Measurements on ZnSe (F-43m) find a volume of 22.76 Å³/atom (diffraction). We ran DFT (PBE) on 4H-ZnSe (P63mc) and found that its volume per atom is 23.6 Å^3/atom.

We ran DFT (PBE) on a 2D form of tungsten diselenide and found that its CBM depth below vacuum is 3.55 eV.

We ran PBE+D3(BJ) on Sc2SeTe2 (R-3m) and found that its N(E) within ~0.2 eV of E_F is 0.113 states/eV per atom.

We ran r2SCAN meta-GGA on orthorhombic Lu₂Sc₂InGa₂N₇ (Imm2, No. 44) and found that its mass per unit volume is 8.082 g/cm^3, its mean distance to the closest neighbouring atom is 2.200 Å, its length of lattice vector a is 3.186 Å, its lattice parameter b is 4.615 Å, its c is 22.14 Å and its avg. NN distance at the Lu site (6 neighbors) is 2.312 Å.

We ran DFT (PBE) on orthorhombic CoZnVGe₂ (Pmma, No. 51) and found that its volume per atom is 14.6 Å^3/atom.

We ran DFT (PBEsol) on Sr2SeSO6 (Pm) and found that its CBM effective mass is 0.90 m_0.

We ran DFT (PBEsol) on tetragonal Si₅C (I-4m2, No. 119) (uniaxial strain ε = +1% along [001]) and found that its N(E) within ~0.2 eV of E_F is 0.072 states/eV per atom.

We ran DFT (PBEsol) on chalcopyrite CdSiAs2 (I-42d) and found that its volume per atom is 23.8 Å^3/atom.

We ran GW (G0W0 from PBE) on monoclinic CoAsP (P2₁, No. 4) and found that its calculated E_g (direct) is 0.913 eV.

When GaBNSb (R3m) (at 9 GPa) is calculated with DFT (PBE), the volume per atom is 14.6 Å^3/atom.

In experiments on GeS0.25Se0.75 (alloy, Pnma), the band gap is 1.27 eV (nanostructure, diffuse reflectance). We ran HSE06 hybrid DFT on Ge4SSe3 (Pm) (at 2 GPa) and found that its calculated band gap is 1.05 eV.

When LiSrGaP2 (I-4m2) (+2% uniaxial strain along [110]) is calculated with DFT (PBEsol), the avg. transverse strain ε_T is -0.534 %.